DFT results

1. monoclinic hafnium tantalum niobium carbide (HfTa₂Nb₂C₅) (Cm, no. 8), (010) facet, 8.9 Å film: DFT (PBEsol) work function 3.60 eV
2. intermetallic TaGa₂Al, (100) slab, about 8 Å thick, with Tl for the outermost Al: optB86b-vdW work function 4.52 eV
3. intermetallic Fe₃Co₂, (0001) slab, about 8 Å thick ({111} on the underlying cubic axes): DFT (PBEsol) work function 4.40 eV
4. BiSbSTe2, Sn substituting for Bi in a sheet, 1 in 4: hybrid DFT (HSE06) (remark: doubtful) work function 5.02 eV
5. rhombohedral ordered Hf₀.₅Zr₀.₅NiSn (R3m, no. 160), (112̄0) facet, 6.4 Å film: DFT (PBE) work function 3.90 eV
6. CoCrSi2 (P21), (001) surface, 4.5 Å film: DFT (r2SCAN) work function 4.10 eV
7. MoAs2 (C2/m), (100) surface, 11.8 Å film: DFT-LDA work function 4.76 eV
8. W (Im-3m), (111) surface, 21.1 Å film: DFT (PBE) work function 4.19 eV; vs experimental value: work function = 4.47 eV (bcc, single crystal, (111) face, field emission retarding potential)
9. MnO, (110) film, about 9 Å thick: DFT (PBEsol) (remark: not the ground state) work function 3.56 eV
10. rhombohedral CNTi₂ (R3̄m, no. 166), (112̄0) facet, 7.5 Å film: DFT-LDA work function 3.95 eV
11. tetragonal tantalum vanadium carbide (TaVC₂) (P4/mmm, no. 123), (110) facet, 10.8 Å film: DFT (PBEsol) work function 3.95 eV
12. Cu2Sb-type AlGeMn, (100) facet, 9.6 Å film: DFT (PBEsol) work function 4.61 eV
13. α-MoSi₂ (I4/mmm, no. 139), (001) facet, 3.9 Å film: rVV10 work function 4.49 eV; vs experimental value: MoSi2 (I4/mmm): work function = 4.73 eV
14. molybdenum phosphide (MoP), (101̄0) slab, about 14 Å thick, with C for the outermost P: DFT (PBE) work function 4.26 eV
15. orthorhombic intermetallic TaW (Cmmm, no. 65), (100) facet, 8.0 Å film: DFT (PBEsol) work function 4.09 eV
16. hexagonal intermetallic ZrTi₂ (P6̄m2, no. 187), (112̄0) facet, 11.7 Å film: DFT-LDA work function 4.41 eV
17. calcium copper oxide (Ca₂CuO₃), (001) slab, about 12 Å thick: PBE+D3(BJ) work function 2.74 eV
18. PtSTe (P3m1), (11-20) surface, 5.8 Å film: DFT-LDA work function 5.37 eV
19. molybdenum niobium sulfide (MoNbS₄), nanosheet: DFT (PBEsol) work function 6.10 eV
20. tetragonal lithium titanium oxide (LiTiO₂) (I4₁/amd, no. 141), (100) facet, 10.2 Å film: DFT (PBEsol) work function 2.24 eV
21. Sn2SeTe (R-3m), (11-20) surface, 6.5 Å film: DFT (PBE) work function 4.16 eV
22. In (I4/mmm), (101) surface, 8.1 Å film: DFT (PBE) work function 3.66 eV; vs experimental value: In (I4/mmm): work function = 4.12 eV
23. rhombohedral intermetallic Ru₂RhCo₂ (R3m, no. 160), (112̄0) facet, 7.8 Å film: DFT (PBEsol) work function 4.50 eV
24. Ge₄H, nanosheet, with Cl for the outermost H: DFT-LDA work function 5.69 eV